Simulation summary

LuCeSn$_{6}$ intermetallic [No. 123]
functional: GGA-PBE
DOS spin polarization near E$_{F}$: 38.06 %

AgHgIn$_{6}$ intermetallic [No. 187]
functional: GGA-PBE
density of states N(E) averaged over approximately E$_{F}$ ± 0.2 eV: 0.395 states/eV per atom

Na$_{2}$HCl [No. 166], (0001) plane strained biaxially by -2.4%, remaining dimensions unchanged
functional: PBE0@PBE
calculated minimum direct band gap: 6.077 eV

tetragonal perovskite strontium stannate
functional: RPBE
cell volume per atom: 14.3 A^3/atom
experimental value: SrSnO3 (Pnma): volume = 13.13 Å³/atom (diffraction)

Fe$_{2}$Ni intermetallic [No. 67]
functional: LDA
net magnetization: 1.60 μB per atom

ordered CoGe$_{0.25}$Si$_{0.75}$ [No. 146]
functional: GGA-PBEsol
lowest optical phonon frequency at Γ (imaginary shown as negative): 183.5 cm⁻¹

copper lead oxide (Cu$_{2}$PbO$_{2}$) [No. 15], (010) plane strained biaxially by -2.25%, remaining dimensions unchanged
functional: SCAN
remark: doubtful
direction-averaged hole mass m$_{h}$ (harmonic mean): 1.550 m0

TiBrCl [No. 74]
functional: GGA-PBE
net magnetization: 0.67 μB per atom

Na$_{2}$MnO$_{2}$F [No. 12]
functional: r²SCAN
net magnetization: 0.00 μB per atom

Ga$_{3}$B$_{3}$N$_{5}$As [No. 8], +2.4% uniaxial deformation along [100]
functional: SevenNet-l3i5+D3(BJ) (machine-learned potential)
energy difference ΔE with respect to the unstrained lattice: 1.612 meV per atom
uniaxial stress σ (positive in tension): 1.921 GPa

Ru$_{5}$Rh intermetallic [No. 164], (0001) plane strained biaxially by +2.4%, remaining dimensions unchanged
functional: GGA-PBEsol
calculated band gap E$_{g}$: 0.00 eV

magnesium zirconium tin oxide (Mg$_{2}$ZrSnO$_{6}$) [No. 123]
functional: MACE-MPA-0 (machine-learned potential)
remark: without LO-TO splitting
ω$_{max}$(Γ): 850 cm⁻¹

fcc aluminum, -1% uniaxial deformation along [111]
functional: r²SCAN
density of states N(E) averaged over approximately E$_{F}$ ± 0.2 eV: 0.361 states/eV per atom
⟨v$_{F}$⟩: 15.34 10⁵ m/s

scandium gallium oxide (ScGaO$_{3}$) [No. 194], +2% uniaxial deformation along [0001]
functional: GGA-PBEsol
calculated minimum direct band gap: 2.861 eV

cadmium mercury sulfide (CdHg$_{5}$S$_{6}$) [No. 1]
functional: r²SCAN
direction-averaged hole mass m$_{h}$ (harmonic mean): 1.450 m0

ordered ZnS$_{0.5}$Se$_{0.5}$ [No. 156], uniaxial ε_[11-20] = +4.5%, ε$_{⊥}$ = 0
functional: GGA-PBE
calculated band gap E$_{g}$: 1.20 eV

Bi2Te3-type indium(III) telluride [No. 166]
functional: LDA
density of states N(E) averaged over approximately E$_{F}$ ± 0.2 eV: 0.272 states/eV per atom
relative energy vs. the Imm2 polymorph: -19.52 meV per atom

TaSTe [P-6m2]
functional: rVV10
density of states N(E) averaged over approximately E$_{F}$ ± 0.2 eV: 1.164 states/eV per atom

Au$_{2}$Pb intermetallic [No. 227], -0.8% (001) biaxial strain
functional: EAM (force field)
remark: without LO-TO splitting
ω$_{max}$(Γ): 130 cm⁻¹

LaPt$_{5}$ intermetallic [No. 191]
functional: GGA-PBEsol
density of states N(E) averaged over approximately E$_{F}$ ± 0.2 eV: 0.716 states/eV per atom

antiperovskite ErRh3C
functional: LDA+U
remark: doubtful
density of states N(E) averaged over approximately E$_{F}$ ± 0.2 eV: 0.146 states/eV per atom
DOS spin polarization near E$_{F}$: -0.44 %

lanthanum bismuth aluminum oxide (La$_{2}$BiAlO$_{6}$) [No. 225]
functional: MACE-MPA-0 (machine-learned potential)
remark: without LO-TO splitting
ω$_{max}$(Γ): 750 cm⁻¹

CsCl-type MgPd, +3% uniaxial deformation along [001]
functional: PET-MAD-S 1.6 (machine-learned potential)
remark: without LO-TO splitting
ω$_{max}$(Γ): 244 cm⁻¹

ordered W$_{0.25}$Mo$_{0.75}$S$_{2}$ [No. 187], -0.8% (0001) biaxial strain
functional: rVV10
remark: without LO-TO splitting
ω$_{max}$(Γ): 449 cm⁻¹

Li$_{6}$NBi [No. 187]
functional: GGA-PBEsol
formation energy from the elements: -0.25 eV per atom

ordered Sn$_{0.125}$Ge$_{0.25}$Si$_{0.625}$ [No. 156], -1.6% (0001) biaxial strain
functional: PET-OMat-S (machine-learned potential)
cell volume per atom: 22.3 A^3/atom

CdGe$_{4}$S$_{5}$ [No. 139]
functional: PET-OMat-S (machine-learned potential)
cell volume per atom: 20.3 A^3/atom

cadmium nickel oxide (CdNi$_{2}$O$_{4}$) [No. 88]
functional: PET-OMat-S (machine-learned potential)
lowest optical phonon frequency at Γ (imaginary shown as negative): 110.5 cm⁻¹

Na2CoGaO4 [P-3m1], at 15 GPa
functional: GGA-PBE
unit-cell parameter a: 2.894 Å
cell parameter along the c axis: 10.25 Å
theoretical density: 5.329 g cm⁻³
mean distance to the closest neighbouring atom: 2.036 Å
d$_{min}$(Co–first shell): 1.926 Å
distance from cobalt to the furthest atom in its first coordination sphere: 1.926 Å

Bi2RuFeO6 [R3], +2% biaxial strain in the (0001) plane
functional: MACE-MPA-0 (machine-learned potential)
remark: doubtful: the reference from which the result counts may be unsound
energy difference ΔE with respect to the unstrained lattice: 0.201 meV per atom

titanium tungsten carbide (Ti$_{3}$W$_{3}$C$_{5}$) [No. 8], (001) plane strained biaxially by +2.4%, remaining dimensions unchanged
functional: WC
density of states N(E) averaged over approximately E$_{F}$ ± 0.4 eV: 0.377 states/eV per atom

B2NP [R3m]
functional: GGA-PBE
CBM effective mass: 0.41 m0